Simulation summary

Compound & Symmetry & Method & Result & measured \\
\hline
Pb2CdSn2S5 & R-3m & HSE06 & volume per atom 24 A^3/atom & - \\
Ni2Pt2Mn & C2/m, no. 12 & r2SCAN & cell length a 4.678 Å; lattice constant b 2.702 Å; length of lattice vector c 10.71 Å; theoretical density 13.95 g cm⁻³; avg. NN distance rNN 2.556 Å; average distance from Mn to its 12 nearest neighbors 2.602 Å & - \\
GaNi9Ge2 & P-3m1, no. 164 & mBEEF & magnetic moment per atom 0.1 μB per atom & - \\
YAgS2 & P-3m1 & PET-OMAD-S+D3(BJ) (machine-learned potential) & elastic constant C44 16.55 GPa; νH 0.347 & - \\
K2PdF6 & P-3m1 & HSE06 & volume per atom 15 A^3/atom & volume = 14.68 Å³/atom (diffraction) \\
AlCdIrTi & F-43m, no. 216 & PBEsol & effective mass of electrons 1.61 m₀ & - \\
MgCd3S2Se2 & P3m1, no. 156 & PBEsol & lowest Γ-point phonon frequency excluding acoustic modes (imaginary reported as negative) 30.68 1/cm & - \\
InNbSc & I4mm, no. 107 & PBEsol & DOS within ~0.2 eV of EF 1.056 states/eV per atom; average Fermi velocity 2.376 10⁵ m/s; directionally averaged bare plasma frequency 3.281 eV; intraband plasma energy for polarisation parallel to the basal plane 3.852 eV; intraband plasma energy for polarisation parallel to the c axis 1.620 eV; (ρλ)_avg over directions 13.64 10⁻¹⁶ Ω m² & - \\